Computed values

- SiP (space group R3m): rev-vdW-DF2 theoretical band gap 0.20 eV [measured: SiP (Cmc21): band gap = 1.71 eV]
- AgCdSn (space group I4mm): PBEsol formation energy 0.01 eV/atom
- Ba4Se3Te (space group I4/mmm), +1% uniaxial strain along [110], other dimensions held: HSE06 theoretical band gap 2.65 eV
- Ir2Ni (space group Immm): PET-OMAD-S (machine-learned potential) shear modulus (Hill average) 168.5 GPa, Young's modulus (Hill average) 433.5 GPa, Poisson's ratio (Hill average) 0.287, longitudinal speed of sound in a polycrystal 5.446 km/s, transverse speed of sound in a polycrystal 2.978 km/s, elastic Debye temperature 421.4 K
- La4Zn4AsP3 (space group Imm2): LDA (remark: doubtful: it includes the strain energy of another functional's geometry) energy of mixing from LaZnAs and LaZnP in the P63/mmc structure 3.510 meV/atom
- chalcopyrite CuBSe2, +3% uniaxial strain along [110]: PET-MAD-S 1.6 (machine-learned potential) volume 17.1 Å³/atom
- SrGa4S7 (space group C2/c): vdW-DF2 theoretical smallest direct gap 1.174 eV
- WPt3 (space group Pm-3m): r2SCAN volume 15.3 Å³/atom
- HfTi2Al4 (space group I4/mmm): PBEsol elastic constant C33 198.6 GPa, elastic constant C44 78.08 GPa, Poisson's ratio (Hill average) 0.239, longitudinal speed of sound in a polycrystal 6.348 km/s, transverse speed of sound in a polycrystal 3.717 km/s, elastic Debye temperature 479.8 K
- KIrTe2 (space group P-3m1): PBEsol0 bulk modulus 55 GPa
- Mg2Mn3O8 (space group P63mc): PBEsol (remark: doubtful: the cells may differ in a second way, such as a distortion that only some of them made, so their differences needn't come from the stated change) theoretical band gap 0.65 eV
- chalcopyrite CuAlSe2 (space group I-42d): r2SCAN density 4.776 g/cm³, mean distance to the nearest neighbour 2.407 Å, lattice constant a 5.595 Å, lattice constant c 11.04 Å, mean distance from Cu to its 4 nearest neighbours 2.422 Å [measured: density = 4.69 g/cm³ (chalcopyrite, 298 K), a = 5.602, c = 10.944 Å (chalcopyrite)]
- ScPtNiCu (space group Pmmm): WC density of states within about 0.2 eV of the Fermi level 0.245 states/eV per atom, mean Fermi velocity 3.692 10⁵ m/s
- RuSe2 (space group C2/m), +3.6% shear strain between [001] and [010]: r2SCAN+D3(BJ) mean distance to the nearest neighbour 2.399 Å, shortest distance from Se to its first shell of neighbours 2.359 Å, longest distance from Se to its first shell of neighbours 2.567 Å
- Cs2K2ZnAs2 (space group R-3m): r2SCAN hole mass (harmonic mean over directions) 1.723 m_e
- Li3TaO4 (space group C2/m): HSE06 theoretical smallest direct gap 4.142 eV [measured: Li3TaO4 (alloy, Fm-3m): smallest direct gap = 4.95 eV (diffuse reflectance)]
- Li2AuCl (space group Fm-3m): EV93 hole mass (harmonic mean over directions) 0.307 m_e
- Sc2S2Se (space group Immm): HSEsol theoretical band gap 2.05 eV
- LiTiRhSn (space group F-43m): PBEsol lowest optical phonon at the zone centre (negative if imaginary) 189.8 cm⁻¹, mean electronic relative permittivity 20.80, long-wavelength refractive index (mean over directions) 4.561, birefringence (extraordinary less ordinary index) 0.000
- Ga5AlSb6 (space group Pmm2): PBEsol volume 28.6 Å³/atom
- HfSeH2 (space group R-3m): optB88-vdW elastic constant C13 12.91 GPa, elastic constant C33 56.30 GPa, elastic constant C44 10.49 GPa, Poisson's ratio (Hill average) 0.286
- Ag2HgSiS2Se2 (space group Fmm2): PBEsol (remark: doubtful: the gap is so narrow that the bands may be crossed or inverted) theoretical band gap 0.09 eV
- rhombohedral BN, -0.75% biaxial strain in the (0001) plane: DD-RSH-CAM theoretical band gap 6.50 eV [measured: unstrained BN (3-layer polytype, R3m): optical gap = 5.95 eV (8 K, micro-photoluminescence)]
- LaInSiSn (space group Pmmm): PBEsol volume 23.9 Å³/atom
- Ta3Mn (space group P4/mmm): r2SCAN lowest optical phonon at the zone centre (negative if imaginary) 108.6 cm⁻¹
- Hf2MgN (space group Cmcm), on the lattice of Hf2ZnN: mBEEF density of states within about 0.2 eV of the Fermi level 0.377 states/eV per atom
- CaAuIn2 (space group Cmcm): r2SCAN formation energy -0.64 eV/atom
- Y4SeS3Cl4 (space group Fmm2): rVV10 bulk modulus 32 GPa
- SiBr3 (space group R-3), at 4 GPa: r2SCAN+D3(BJ) lowest optical phonon at the zone centre (negative if imaginary) 46.15 cm⁻¹
- Au4Cr (space group I4/m): PBEsol (remark: not the ground state) density of states within about 0.2 eV of the Fermi level 0.544 states/eV per atom, spin polarisation near the Fermi level 37.74 %, largest spin moment on one atom 3.498 μB [measured: ordered moment = 3.2 μB (Au4X structure, for Cr, literature magnetic measurement)]
- Na2TeO4 (space group I-42m): r2SCAN (remark: doubtful) hole mass (harmonic mean over directions) 7.912 m_e
- Ca2CdTe2S (space group Immm): BEEF-vdW formation energy -1.33 eV/atom